Computed values

orthorhombic CrGdO3 / PBE+U / volume 11.7 Å³ per atom [lab value: volume = 11.13 Å³/atom (diffraction)]
t-Te, -1.5% biaxial (10-10) strain at constant perpendicular cell length / PBE+D3(BJ) / mean distance to the nearest neighbour 2.907 Å / shortest distance from Te to its first shell of neighbours 2.906 Å / longest distance from Te to its first shell of neighbours 2.908 Å